DFT results

[r2SCAN+rVV10] caesium lead triiodide (space group Cmcm): net magnetization = 0.00 μB/atom
[DFT (r2SCAN)] MgVO3 (magnesium vanadium oxide) (space group R3c) (remark: the magnetic order is undecided): largest site-resolved magnetic moment = 0.83 μ_B, magnetic polarization J = 0.24 T, magnitude of the spin polarization at the Fermi level = 100 %, ferromagnetic stabilization energy relative to the lowest competing magnetic order = 1.3 meV per magnetic atom
[an optimally tuned hybrid with spin-orbit coupling] SrAg2SiS4 (space group I-42m): calculated E_g = 2.25 eV [observed: band gap = 2.08 eV (tetragonal Ag2BaGeS4 type, powder, diffuse reflectance)]
[DFT (r2SCAN)] KPdOsCl7 (potassium palladium osmium chloride) (space group P42/mmc): largest site-resolved magnetic moment = 1.11 μ_B, magnetic polarization J = 0.00 T, ferromagnetic stabilization energy relative to the lowest competing magnetic order = -54.4 meV per magnetic atom
[DFT (r2SCAN)] KNaZn2Sb2 (potassium sodium zinc antimonide) (space group P-3m1): net magnetization = 0.00 μB/atom
[DFT (r2SCAN)] K3SrTlSn3 (space group Cc): ΔE_f = -0.38 eV/atom
[r2SCAN+rVV10] barium hexafluorophosphate (space group P-1): E_exfol = 11.2 meV Å⁻²
[r2SCAN+U] Sr7Fe2O10 (space group R-3m): volume per atom = 15.8 Å³ per atom
[DFT (PBE)] Fe5CoSn2 intermetallic (space group Amm2): ΔE_f = 0.06 eV/atom
[r2SCAN+rVV10] CsBi2F7 (cesium bismuth fluoride) (space group Fm-3m): calculated density = 6.14 g/cm3, formation energy with respect to competing phases = 352 meV per atom, E_coh = 3.62 eV/atom
[hybrid DFT (HSE06)] Ca2ScNbO6 (space group P21/c): calculated lowest direct bandgap = 4.91 eV
[DFT (PBE)] monoclinic TiO (space group C2/m): net magnetization = 0.00 μB/atom
[PBEsol+DMFT at 600 K with a fixed double counting] SrLaNi10 intermetallic (space group P6/mmm), double counting: fixed, kelvin: 600: proportion of states on the magnetic ions at the poorer edge of the DMFT band gap, defined as 0 if the gap is absent or set by a broad band = 0.0 %
[DFT (r2SCAN)] K2S3O10 (space group C2): calculated density = 2.37 g/cm3, E_coh = 4.20 eV/atom
[DFT (PBE)] Hf4Os3Pd (space group Im-3m): calculated density = 16.43 g/cm3, formation energy with respect to competing phases = 18 meV per atom, E_coh = 7.46 eV/atom, total density of states (TDOS) at E_F = 0.39 per eV per atom
[DFT (r2SCAN)] Ni3Fe3Se5S3 (space group Cm): volume per atom = 18.1 Å³ per atom
[DFT (r2SCAN)] LaOs3B2 (lanthanum osmium boride) (space group P6/mmm), without spin polarization: ΔE_f = -0.29 eV/atom
[DFT (r2SCAN)] lutetium orthoaluminate (space group R3c): r2SCAN-calculated ε_inf = 3.87
[an optimally tuned hybrid (PBE-based, with a spin-orbit correction)] ordered Ga0.5Al0.5N (space group Pna21): calculated energy difference ΔE_g between the smallest direct and fundamental band gaps using the optimally tuned (OT) hybrid = 0.00 eV
[HSE06, with the vacuum from r2SCAN] BaHfN2 (barium hafnium nitride) (space group P4/nmm), (1 0 0) surface, against: water: HSE06 depth of the valence band maximum below the vacuum level = 3.27 eV, E_vac − E_C (HSE06) = 0.96 eV
[DFT (r2SCAN)] Lu2NbO5(OH) (space group P21): calculated density = 7.60 g/cm3, formation energy with respect to competing phases = 131 meV per atom, E_coh = 6.51 eV/atom
[r2SCAN+rVV10] cubic NH4MnF3 (space group P-43m): volume per atom = 8.2 Å³ per atom
[r2SCAN+rVV10] RbSrCl3 (space group P4/mmm): net magnetization = 0.00 μB/atom
[DFT (r2SCAN)] NiMnS2 (nickel manganese sulfide) (space group P63mc): ΔE_f = -0.78 eV/atom